Simulation summary

MACE-MPA-0 (machine-learned potential) run on InGa₂As₂Sb (space group P3m1) finished: K0 = 46 GPa
r2SCAN+rVV10 run on rock-salt GeSe (space group Fm-3m) finished: K0 = 66 GPa [measured: GeSe (Pnma): bulk modulus 37.9 GPa]
PET-OMAD-S (machine-learned potential) run on ordered Sn₀.₁₂₅Ge₀.₈₇₅ (space group P4̄3m) finished: K0 = 59 GPa
DFT (PBEsol) run on hcp K (space group P63/mmc) finished: K0 = 4 GPa [measured: K (Im-3m): bulk modulus 3.2 GPa (300 K)]
DFT (PBE) run on tantalum monoarsenide (space group I4₁md) finished: K0 = 176 GPa
PET-OMat-S (machine-learned potential) run on Zr₄V₄W₃Re (space group C2/m) finished: K0 = 163 GPa
MACE-MPA-0 (machine-learned potential) run on TiBiFe₂O₆ (space group R3) finished: K0 = 124 GPa
PET-OMAD-S (machine-learned potential) run on C15 ScAl₂ finished: K0 = 80 GPa
MACE-MPA-0 (machine-learned potential) run on Ga₆AlP₄As₃ (space group R3m) finished: K0 = 78 GPa
SevenNet-0 (machine-learned potential) run on TiCu (space group C2/m) finished: K0 = 116 GPa
MACE-MPA-0 (machine-learned potential) run on Li2TaNbO6 (space group R-3) finished: K0 = 141 GPa
AM05 run on ScMg₃ (space group Pm3̄m), with the lattice vectors of ScIn₃ finished: K0 = 49 GPa
DFT (PBEsol) run on Sr2NbSnO6 (space group P4/mmm) finished: K0 = 124 GPa
DFT (PBEsol) run on Ti3Mo3C2O4 (space group P-3m1) finished: K0 = 270 GPa
PET-OMat-S (machine-learned potential) run on MnCoS₂ (space group R3̄m) finished: K0 = 79 GPa
PET-OMat-S (machine-learned potential) run on ordered Si₀.₁Ge₀.₉ (space group Imm2) finished: K0 = 58 GPa